compound	space group	method	volume [A^3/atom]	experimental value
tetragonal NdMnRhGe2	I-4m2	DFT (r2SCAN)	18.3	-
NiCoF6	P-31c	r2SCAN+U	10.6	-
cubic SrCd3O4	Pm-3m	hybrid DFT (HSE06)	14.0	-
orthorhombic Rb2AgNbSe4	Fddd	r2SCAN+rVV10	31.6	volume = 32.20 Å³/atom (diffraction)
hexagonal GdZnGa	P63mc	DFT (r2SCAN)	20.4	-
orthorhombic CrSbSe3	Pnma	r2SCAN+rVV10	23.5	-
tetragonal Y7Ni2B4C7	I4/mmm	DFT (r2SCAN)	13.8	-
orthorhombic KNaHg2Cl6	Pmn21	r2SCAN+rVV10	26.0	-
MgZr2In5	I4/mmm	DFT (r2SCAN)	21.9	-
NaSnAs	P63mc	DFT (r2SCAN)	27.3	-
cubic Ba2ZnH6	Fm-3m	DFT (r2SCAN)	13.8	-
rhombohedral LaOF	R-3m	HSE06+D3	15.5	volume = 15.96 Å³/atom (diffraction)
AlVO4	F-43m	DFT-PBEsol	21.1	-
tetragonal Tl2CdGeTe4	I-42m	HSEsol	30.9	volume = 31.08 Å³/atom (175 K, diffraction)
trigonal Mn2Co3Ga	P-3m1	DFT (r2SCAN)	11.8	-
Fe4MoO8	P63mc	r2SCAN+U	11.1	-